In the lab, KBr (Fm-3m) shows a volume of 35.69 Å³/atom (diffraction). We ran DFT (PBE) on rock-salt KBr and found that its cell volume per atom is 38 Å3/atom.
In the lab, unstrained SnS2 (hexagonal, P-3m1) shows a = 3.651, c = 5.904 Å (single crystal, halogen-free vapor transport, slightly sulfur deficient, X-ray diffraction). When berndtite (SnS2) (space group P-3m1, #164) ([1-100] axis strained uniaxially by -1.5%) is calculated with PBE+D3(BJ) (remark: doubtful), the lattice constant c is 5.825 angstrom and the ⟨ε⊥⟩ is 0.576 %.
We ran DFT (PBEsol) on AlB2-type ZrB2 and found that its mean density of states in a window of roughly ±0.2 eV centred on EF is 0.102 states/eV per atom, its isotropically averaged Drude plasma energy is 4.431 eV, its ab-plane unscreened plasma frequency is 4.524 eV, its ωp ∥ c is 4.240 eV, its product of resistivity and electron mean free path, averaged over directions is 23.04 10⁻¹⁶ Ω m² and its ρλ figure of merit for basal-plane transport is 21.98 10⁻¹⁶ Ω m².
We ran PET-OMAD-S (machine-learned potential) on 6H-SiC (space group P63mc, #186) (+1.6% [0001] uniaxial strain, lateral dimensions fixed) and found that its energy relative to the unstrained structure is 4.248 meV atom⁻¹ and its uniaxial stress (tension positive) is 8.053 GPa.
We ran SevenNet-0 (machine-learned potential) on Nb2AlC MAX phase and found that its formation energy per atom is -0.6 eV/atom.
Experiment gives Ag (Fm-3m) a volume of 17.06 Å³/atom (diffraction). When Ag (space group Fm-3m) is calculated with SCC-DFTB (tight binding), the cell volume per atom is 19 Å3/atom.
When Ba4Cl5F3 (space group P-43m, #215) is calculated with DFT-LDA (remark: doubtful: the cell and its end members may not have kept one structure), the E_mix (ref. BaF2 and BaCl2, both Fm-3m) is 162.6 meV atom⁻¹.
When NaNO3 (R-3c) is measured, the volume is 12.28 Å³/atom (diffraction). When soda niter (NaNO3) is calculated with SevenNet-0 (machine-learned potential), the cell volume per atom is 13 Å3/atom.
Measurements on unstrained CaTe (rock-salt, Fm-3m) find a bulk modulus of 42 GPa. When rock-salt CaTe (-2% biaxial strain parallel to (111)) is calculated with DFT (PBEsol), the bulk modulus is 45 GPa.
When Hf4C3N (space group Pm-3m) is calculated with DFT (PBEsol), the GH is 206.4 GPa, the isotropic Young's modulus in the Voigt–Reuss–Hill (VRH) scheme is 491.4 GPa, the highest Γ-point phonon frequency of the simulation cell is 595.3 1/cm, the E_mix (ref. HfC and HfN, both Fm-3m) is -51.36 meV atom⁻¹, the polycrystalline Poisson's ratio ν (Hill average) is 0.191 and the longitudinal sound speed in the polycrystalline material is 6.399 km/s.
Experimentally, BeSe (F-43m) has a highest zone-centre phonon of 501 cm⁻¹ (film, Raman scattering). We ran DFT-LDA on zinc-blende BeSe (pressurized to 8 GPa) (remark: without LO-TO splitting) and found that its highest phonon wavenumber at q = 0 (without LO–TO splitting) is 580 1/cm.
When hexagonal close-packed La (-1.5% biaxial strain parallel to (10-10)) is calculated with PET-MAD-S 1.6 (machine-learned potential), the energy relative to the unstrained structure is 2.867 meV atom⁻¹ and the average in-plane normal stress (+ tensile, − compressive) is -0.756 GPa.
When wurtzite InN (-1.6% biaxial strain parallel to (0001)) is calculated with DFT (PBE), the energy relative to the unstrained structure is 6.238 meV atom⁻¹ and the average in-plane normal stress (+ tensile, − compressive) is -3.918 GPa.
We ran RPBE on InAlPAs (space group Pmm2, #25) (-1.5% biaxial strain parallel to (001), zero out-of-plane strain) and found that its conduction-band effective mass is 0.10 m_e.
When unstrained Na (Im-3m) is measured, the volume is 37.71 Å³/atom (5 K, diffraction). We ran r2SCAN meta-GGA on bcc Na (+1% biaxial strain parallel to (110)) and found that its cell volume per atom is 38 Å3/atom.
When Al3InP4 (space group P-43m, #215) is calculated with DFT (PBEsol), the bulk modulus is 82 GPa.
We ran DFT (PBEsol) on MgMoN2 (space group P63/mmc) (at 4 GPa) (remark: without LO-TO splitting) and found that its highest phonon wavenumber at q = 0 (without LO–TO splitting) is 795 1/cm.
We ran DFT (PBEsol) on BaCa2Sb2 (space group P-3m1) and found that its hole effective mass (harmonic mean over directions) is 0.492 m_e, its GH is 17.43 GPa, its isotropic Young's modulus in the Voigt–Reuss–Hill (VRH) scheme is 44.24 GPa, its C11 is 55.97 GPa and its C12 is 25.77 GPa.
When Ti2NbCN2 (space group I4mm, #107) is calculated with PET-OMAD-S (machine-learned potential) (remark: without LO-TO splitting), the highest phonon wavenumber at q = 0 (without LO–TO splitting) is 692 1/cm.
We ran DFT (PBE) on B2 TiRu (space group Pm-3m) (+2% biaxial strain in the (110) plane) and found that its mean density of states in a window of roughly ±0.2 eV centred on EF is 0.261 states/eV per atom, its average Fermi velocity is 6.830 10⁵ m/s, its energy relative to the unstrained structure is 12.70 meV atom⁻¹ and its average in-plane normal stress (+ tensile, − compressive) is 6.727 GPa.
We ran DFT (PBE) on rock-salt BaS (space group Fm-3m) (+0.75% biaxial strain in the (111) plane) and found that its hole effective mass (harmonic mean over directions) is 0.538 m_e, its energy relative to the unstrained structure is 0.862 meV atom⁻¹ and its average in-plane normal stress (+ tensile, − compressive) is 0.536 GPa.
When B1 SrS ([111] axis strained uniaxially by +3.6%) is calculated with PET-OMAD-S (machine-learned potential), the Tr(κL)/3 at room temperature is 9.328 W/m-K, the in-plane (⊥ c) lattice thermal conductivity at room temperature is 9.287 W/m-K, the lattice contribution to the c-axis thermal conductivity at room temperature is 9.411 W/m-K and the κl,avg (300 K, no isotope scattering) is 9.381 W/m-K.
When ZrTaSi2 (space group R-3m, #166) is calculated with DFT (PBEsol), the lowest optical-branch frequency at the BZ center (negative for an imaginary mode) is 143.5 1/cm, the phonon contribution to the basal-plane electrical resistivity at room temperature is 46.49 micro-ohm cm, the phonon-limited resistivity along the c axis at room temperature is 49.59 micro-ohm cm, the EPC constant λ is 0.807 and the mean free path of electrons at room temperature is 2.828 nm.
When HfSiC2 (space group R3m) (on the lattice of TiSiC2) is calculated with DFT-LDA, the hole effective mass (harmonic mean over directions) is 0.973 m_e.